{"compound": "Y4Ge2N", "space_group": "I4/mmm, No. 139", "method": "r2SCAN", "lattice parameter a [Å]": 4.576, "c lattice constant [Å]": 15.26, "density ρ [g/cm3]": 5.351, "average distance from each atom to its closest neighbor [Å]": 2.558}
{"compound": "Sc2InN3", "space_group": "P-3m1, No. 164", "system": "(0001)-plane biaxial strain: -2.4%", "method": "r2SCAN", "lattice parameter a [Å]": 3.162, "c lattice constant [Å]": 7.931, "density ρ [g/cm3]": 5.967, "average distance from each atom to its closest neighbor [Å]": 2.238, "shortest Sc–neighbor distance in the first coordination shell [Å]": 2.222, "distance from Sc to its farthest first-shell neighbor [Å]": 2.248}
{"compound": "ordered Hg0.2Cd0.8Se0.2Te0.8", "space_group": "R3m, No. 160", "method": "r2SCAN", "lattice parameter a [Å]": 4.583, "c lattice constant [Å]": 56.02, "density ρ [g/cm3]": 6.060, "average distance from each atom to its closest neighbor [Å]": 2.783, "shortest Te–neighbor distance in the first coordination shell [Å]": 2.821, "distance from Te to its farthest first-shell neighbor [Å]": 2.844}
{"compound": "SrSnSeTe", "space_group": "Pmm2, No. 25", "method": "HSE06", "lattice parameter a [Å]": 4.462, "cell parameter along the b axis [Å]": 6.334, "c lattice constant [Å]": 4.755, "density ρ [g/cm3]": 5.101, "average distance from each atom to its closest neighbor [Å]": 3.015}
{"compound": "MgZnO2", "space_group": "P3m1", "system": "+1% biaxial strain in the (0001) plane", "method": "r2SCAN", "lattice parameter a [Å]": 3.292, "c lattice constant [Å]": 10.16, "density ρ [g/cm3]": 4.238, "average distance from each atom to its closest neighbor [Å]": 1.979, "shortest O–neighbor distance in the first coordination shell [Å]": 1.968, "distance from O to its farthest first-shell neighbor [Å]": 2.002}
{"compound": "rhombohedral MoB2", "system": "pressure: 2.5 GPa", "method": "r2SCAN", "lattice parameter a [Å]": 3.004, "c lattice constant [Å]": 20.84, "density ρ [g/cm3]": 7.194, "average distance from each atom to its closest neighbor [Å]": 1.929, "shortest B–neighbor distance in the first coordination shell [Å]": 1.735, "distance from B to its farthest first-shell neighbor [Å]": 1.842, "experiment": "MoB2 (R-3m) at ambient pressure: a = 3.008, c = 20.886 Å (powder, 300 K, X-ray diffraction); MoB2 (rhomb, R-3m) at ambient pressure: density 7.12 g/cm³"}
{"compound": "Hf2ZnN", "space_group": "P6_3/mmc, No. 194", "system": "pressure: 4.5 GPa", "method": "r2SCAN", "lattice parameter a [Å]": 3.194, "c lattice constant [Å]": 13.68, "density ρ [g/cm3]": 11.99, "average distance from each atom to its closest neighbor [Å]": 2.379, "shortest Zn–neighbor distance in the first coordination shell [Å]": 2.858, "distance from Zn to its farthest first-shell neighbor [Å]": 3.194}
{"compound": "HfRhNiZn", "space_group": "I-4m2, No. 119", "method": "r2SCAN", "lattice parameter a [Å]": 4.065, "c lattice constant [Å]": 6.977, "density ρ [g/cm3]": 11.68, "average distance from each atom to its closest neighbor [Å]": 2.678}